Computed values

Zn3SiO5 [R3m]
functional: DFT-HSE06
V/N: 14.6 Å3/atom

Ir8RhNi [P4/m]
functional: DFT-r2SCAN
maximum local moment m_max: 0.62 μB
J_s: 0.11 T
absolute value of the spin polarization at E_F: 0.0 %
energy gain of the FM state over the most stable alternative spin configuration: 6 meV per magnetic atom

β-nickel monoaluminide
functional: DFT-PBEsol
bulk resistivity at room temperature: 5.5 μΩ·cm
expt.: resistivity = 9.8 μΩ cm (295 K)

AcBe2Si2 [I4/mmm]
functional: DFT-r2SCAN
crystallographic density D_x: 5.81 g/cm3
cohesive energy (E_coh): 4.36 eV/atom
total density of states (TDOS) at E_F: 0.414 per eV per atom